{"formula": "Zr2S", "sg": "P63/mmc", "case": "-0.75% uniaxial strain along [0001]", "xc": "GGA-PBEsol", "atomic volume [Å^3/atom]": 19.7}
{"formula": "ordered Sr0.5Ca0.5RuSi0.25Ge0.75", "sg": "I4mm", "case": "(001)-plane biaxial strain: +2.4%", "xc": "r²SCAN", "atomic volume [Å^3/atom]": 22.2}
{"formula": "SrAg2Se2", "sg": "I4/mmm", "xc": "r²SCAN", "atomic volume [Å^3/atom]": 23.6}
{"formula": "ordered Ba2Mg1.5Zn0.5Al", "sg": "Cm", "xc": "GGA-PBEsol", "atomic volume [Å^3/atom]": 32.2}
{"formula": "monoclinic tungsten(VI) oxide", "sg": "P2_1/c", "case": "+3% [010] uniaxial strain", "xc": "GGA-PBEsol", "atomic volume [Å^3/atom]": 14.0, "measured": "unstrained WO3 (P21/c): volume 13.22 Å³/atom (diffraction)"}
{"formula": "As5P3", "sg": "P3m1", "case": "+3% uniaxial strain along [11-20]", "xc": "HSE06+D3(BJ)", "atomic volume [Å^3/atom]": 21.3}
{"formula": "Cd3Be2S4Te", "sg": "R3m", "xc": "PET-OMat-S+D3(BJ) (machine-learned potential)", "atomic volume [Å^3/atom]": 22.1}
{"formula": "BaCa", "sg": "Cmmm", "xc": "WC", "atomic volume [Å^3/atom]": 45.9}
{"formula": "Be3ZnS3Se", "sg": "P3m1", "xc": "GGA-PBEsol", "atomic volume [Å^3/atom]": 16.1}
{"formula": "Pb4CdSTe4", "sg": "R-3m", "case": "(0001)-plane biaxial strain: +1.6%", "xc": "PET-OMAD-S (machine-learned potential)", "atomic volume [Å^3/atom]": 30.8}
{"formula": "Y4GaSi3", "sg": "Cm", "xc": "r²SCAN", "atomic volume [Å^3/atom]": 22.3}
{"formula": "BaCu2GeS4", "sg": "P3_121", "case": "(0001)-plane biaxial strain: -0.8%", "xc": "MACE-MPA-0 (machine-learned potential)", "atomic volume [Å^3/atom]": 22.1, "measured": "unstrained BaCu2GeS4 (P31): volume 21.65 Å³/atom (diffraction)"}